Relaxed structures from a DFT study of interstitial C in BaTiO3 (R3m)

They can include metastable forms and reference structures, such as a clean host or a free molecule. Learned potentials proposed many of the starting structures, and made any amorphous part.

A periodic cell (Ba12CO36Ti12, charge +2), relaxed in r2SCAN with forces of up to 0.27 eV/Å left:
61
Lattice="-5.6797 6.5584 -4.6628 2.8399 8.198 4.6628 5.6797 6.5584 -4.6628" pbc="T T T"
Ba 0.014 13.125 -9.278
Ba 0.024 9.856 -6.942
O 2.845 9.881 -6.95
O 1.361 12.319 -6.879
O -0.079 14.676 -6.887
O 1.402 17.201 -6.867
O -2.73 10.028 -6.608
O -1.541 12.115 -6.623
Ti -2.915 8.166 -5.65
Ti 0.099 13.164 -5.735
O 2.851 6.714 -4.716
O -2.845 6.608 -4.569
Ba -0.063 6.601 -4.618
O 1.398 9.057 -4.611
O 4.284 9.051 -4.626
Ba 2.825 11.491 -4.648
O 1.382 13.939 -4.591
Ba -0.022 16.374 -4.63
O -4.272 9.004 -4.523
O -1.392 8.997 -4.502
O 0.011 11.459 -4.5
O -1.443 13.976 -4.506
O 2.819 16.369 -4.542
Ba -2.848 11.495 -4.322
Ti 0.032 9.841 -3.556
Ti 5.631 9.858 -3.518
Ti 2.78 14.889 -3.365
Ba 5.675 13.132 -2.468
Ba 0.022 3.294 -2.321
C 3.053 4.791 -2.311
O 1.821 5.493 -2.303
O -1.32 5.729 -2.258
Ba 2.841 8.172 -2.306
O 1.409 10.626 -2.254
O 4.216 10.644 -2.309
Ba -0.03 13.136 -2.269
O 2.813 13.097 -2.293
O 1.441 15.605 -2.252
O 4.253 15.583 -2.303
O 0.086 8.085 -2.244
Ba -2.861 8.211 -2.242
O -1.447 10.653 -2.173
O -2.843 13.115 -2.176
O -1.356 15.696 -2.198
Ti 2.796 11.463 -1.296
Ti -2.848 11.472 -1.168
Ti 5.742 16.448 -1.233
Ti -0.134 6.635 -1.091
O 4.132 12.188 -0.056
O -1.397 7.357 0.018
Ba -0.006 9.847 0.001
O 7.095 12.285 -0.003
O 0.035 4.874 0.086
O 1.453 7.359 0.088
O 2.817 9.799 0.067
O -1.41 12.334 0.127
O 1.357 12.338 0.063
Ti 5.557 13.175 0.5
Ti 2.832 8.226 1.091
Ti 0.004 13.044 1.146
O 1.394 9.083 2.386

A periodic cell (Ba12CO36Ti12, charge -2), relaxed in DD-RSH-CAM with forces of up to 0.18 eV/Å left:
61
Lattice="-5.6797 6.5584 -4.6628 2.8399 8.198 4.6628 5.6797 6.5584 -4.6628" pbc="T T T"
Ba 0.048 13.138 -9.245
Ba 0.04 9.848 -6.923
O 2.777 9.859 -6.931
O 1.364 12.315 -6.853
O 0.005 14.711 -6.865
O -2.789 9.79 -6.756
O -1.367 12.365 -6.77
Ti 0.058 13.155 -5.854
Ti 2.982 8.179 -5.749
Ti -2.765 8.312 -5.681
O 4.278 8.968 -4.748
Ba 0.008 6.633 -4.61
O 2.872 6.702 -4.628
O -4.252 8.977 -4.578
Ba 2.858 11.508 -4.64
O -2.888 6.506 -4.516
O -1.457 8.991 -4.515
O 1.355 9.069 -4.523
O -0.038 11.424 -4.488
Ba -2.809 11.513 -4.542
O 1.396 13.909 -4.542
O 4.192 13.942 -4.541
Ba 0.122 16.283 -4.492
O 2.786 16.337 -4.526
O 1.401 18.88 -4.508
Ti 0.092 9.907 -3.465
Ti 2.915 14.772 -3.456
Ti -2.723 4.935 -3.43
Ti 2.913 4.936 -3.386
Ti 5.681 9.964 -3.415
O 4.122 10.428 -2.622
O -1.455 5.7 -2.285
Ba 2.882 8.198 -2.283
O 6.966 10.651 -2.271
Ba 0.004 13.165 -2.253
Ba 5.754 13.236 -2.347
O 4.176 15.541 -2.281
Ba 0.016 3.289 -2.201
O 1.408 5.8 -2.18
O -0.042 8.141 -2.198
Ba -2.835 8.233 -2.247
O 1.281 10.618 -2.223
O -1.557 10.676 -2.179
O -2.902 13.089 -2.203
O 2.785 13.06 -2.242
O 1.356 15.573 -2.154
Ti 0.128 6.623 -1.136
Ti 2.813 11.523 -1.145
Ti -2.778 11.582 -1.086
O 4.619 11.684 -0.776
O 1.354 7.368 0.047
O 0.008 4.896 0.064
O 2.801 9.794 0.076
Ba -0.027 9.87 0.074
O -1.528 12.274 0.06
O 1.263 12.294 0.082
O 4.187 7.415 0.158
C 4.142 12.393 0.224
Ti 2.941 8.307 1.189
O 1.354 9.048 2.364
O 4.16 9.005 2.382
